* BeHg2Se3 [Cmc21]: hybrid DFT (HSE06) highest zone-centre vibration of the computed cell 481.2 cm⁻¹
* ordered Cd0.6Zn0.4Te [I-4m2, No. 119]: r2SCAN+rVV10 formation energy -0.51 eV/atom
* Hf2TiRh3Ni2B [Amm2]: vdW-DF2 density of states within about 0.4 eV of the Fermi level 0.566 states/eV per atom, energy of mixing from Hf3Rh3Ni2B and Ti3Rh3Ni2B in the P-62m structure 10.13 meV/atom
* Nb4B2SnSb [P-6m2]: HISS density of states within about 0.2 eV of the Fermi level 0.231 states/eV per atom
* Bi2O2Se [I4/mmm, No. 139], under biaxial strain of +1% in the (100) plane: DFT (r2SCAN) energy relative to the unstrained cell 1.694 meV/atom, mean in-plane stress, positive in tension 1.446 GPa
* Ir2CuZn [P4mm, No. 99], uniaxial [100] strain of +1.5%, laterally clamped: MACE-MPA-0 (machine-learned potential) (remark: without LO-TO splitting) highest zone-center phonon frequency 189 cm-1
* LiLuC [F-43m, No. 216]: TASK hole mass (harmonic mean over directions) 1.011 m_e
* TlPbGaCl6 [P3, No. 143]: DFT (PBEsol) (remark: doubtful) hole mass (harmonic mean over directions) 1.985 m_e
* ordered In0.75Ga0.25P0.75As0.25 [Cm, No. 8], under biaxial strain of +2.4% in the (001) plane, other dimensions fixed: DFT (LDA) energy relative to the unstrained cell 13.56 meV/atom, mean in-plane stress, positive in tension 3.522 GPa
* BaNbNO2 [P4mm, No. 99]: DFT (PBEsol) lowest optical phonon at the zone centre (negative if imaginary) 133.4 cm⁻¹, mean lattice thermal conductivity at 300 K 8.506 W/(m K), lattice thermal conductivity across the c axis at 300 K 9.773 W/(m K), lattice thermal conductivity along the c axis at 300 K 5.972 W/(m K), mean lattice thermal conductivity at 300 K with a single isotope of each element 8.534 W/(m K)
* HfCoNiSi3 [R3m, No. 160], at 8 GPa: DFT (PBEsol) (remark: without LO-TO splitting) highest zone-center phonon frequency 372 cm-1
* Ti2NiAl3 [P3m1]: hybrid DFT (HSE06) density of states within about 0.2 eV of the Fermi level 0.405 states/eV per atom
* Sr2ZnSbBi [Cmc21]: DFT (r2SCAN) formation energy -0.92 eV/atom
* YSH [P63/mmc, No. 194]: SCAN+rVV10 volume 15.0 Å³/atom
* YScGaN3 [P3m1], +0.5% uniaxial strain along [1-100]: DFT (LDA) calculated smallest direct gap 1.631 eV
* ordered TiTaSi0.25Ge0.75 [Amm2, No. 38], under biaxial strain of -1.2% in the (100) plane: MACE-MPA-0 (machine-learned potential) lowest optical phonon at the zone centre (negative if imaginary) -50.31 cm⁻¹
* PbB2HfO6 [R-3, No. 148]: DFT (PBEsol) volume 12.2 Å³/atom
* W4Cu3 [P6/mmm]: DFT (r2SCAN) density 15.84 g/cm³, mean distance to the nearest neighbour 2.491 Å, lattice constant a 4.778 Å, lattice constant c 4.910 Å, mean distance from the W site to its first shell of neighbours 2.840 Å
* NbS2 [P63/mmc, No. 194], at the lattice parameters of NbSe2: HSE06+D3(BJ) lowest optical phonon at the zone centre (negative if imaginary) 19.72 cm⁻¹
* Cs2RbRhF6 [R-3]: DFT (PBEsol) elastic Debye temperature 162.9 K
* NiPtPd8Bi2 [C2/m, No. 12], at 6 GPa: DFT (PBEsol) volume 15.2 Å³/atom
* IrAsTe [Pmn21, No. 31]: DFT (PBEsol) lattice constant a 3.930 Å, lattice constant b 5.021 Å, lattice constant c 6.177 Å, density 10.75 g/cm³, mean distance to the nearest neighbour 2.514 Å, mean distance from As to its 4 nearest neighbours 2.536 Å; vs measured: IrAsTe (pyrite type, Pa-3): density = 11.19 g/cm³ (298 K, X-ray density)
* Cu3Sn [P63/mmc, No. 194]: hybrid DFT (HSE06) lowest optical phonon at the zone centre (negative if imaginary) 87.06 cm⁻¹
* LaYMgAl [Imm2, No. 44]: r2SCAN+SOC density of states within about 0.4 eV of the Fermi level 0.623 states/eV per atom
* WGa [Cmcm, No. 63]: MACE-MPA-0 (machine-learned potential) volume 15.5 Å³/atom
* pyrite-type NiS2 [Pa-3, No. 205]: PET-OMAD-S (machine-learned potential) volume 14.0 Å³/atom; vs measured: volume = 15.33 Å³/atom (diffraction)
* SrIn4 [I4/mmm, No. 139]: hybrid DFT (HSE06) lowest optical phonon at the zone centre (negative if imaginary) -33.48 cm⁻¹
* La3HF2Cl6 [Cm]: r2SCAN+D3(BJ) volume 23.7 Å³/atom
* Hf2TiSe6 [R-3, No. 148], under biaxial strain of +1.5% in the (0001) plane: r2SCAN+D3(BJ) strain normal to the (0001) plane -0.725 %
* TiReSeTe3 [P3m1, No. 156]: rVV10 volume 26.2 Å³/atom
* LiFeSeS [I212121]: hybrid DFT (HSE06) (remark: not the ground state; doubtful) formation energy -0.27 eV/atom
* ordered In0.625Al0.375P [R3m, No. 160]: DFT (PBEsol) (remark: doubtful) mean electronic relative permittivity 9.931, mean lattice thermal conductivity at 300 K 23.97 W/(m K), lattice thermal conductivity across the c axis at 300 K 28.21 W/(m K), lattice thermal conductivity along the c axis at 300 K 15.49 W/(m K), mean lattice thermal conductivity at 300 K with a single isotope of each element 24.05 W/(m K), long-wavelength refractive index (mean over directions) 3.151